rhombohedral Ag3Sn in R-3m by DFT (r2SCAN) → volume 18.8 Å³/atom; vs observed: Ag3Sn (Pmmn): volume 18.49 Å³/atom (diffraction)
CaSi4 in Fmmm by DFT (PBE) → volume 18.7 Å³/atom
tetragonal TiNbN2 in I4_1/amd by PET-OMat-S (machine-learned potential) → volume 10.4 Å³/atom
rhombohedral scandium sesquioxide in R-3c by SevenNet-l3i5 (machine-learned potential) → volume 12.0 Å³/atom; vs observed: Sc2O3 (Ia-3): volume 11.92 Å³/atom (diffraction)